1. B2 TiRu in Pm-3m: r2SCAN meta-GGA mean atomic volume 14 A^3/atom; vs lab value: volume = 14.42 Å³/atom (diffraction)
2. Ca2HfGeO6 in #87: MACE-MPA-0 (machine-learned potential) (remark: without LO-TO splitting) ω_max(Γ) 787 1/cm
3. MgPb3TeS2Se in #1, at 1.5 GPa: r2SCAN meta-GGA mean atomic volume 27 A^3/atom
4. Mg3Hg2Se5 in I-4m2, -0.75% biaxial strain in the (001) plane: MACE-MPA-0 (machine-learned potential) mean atomic volume 29 A^3/atom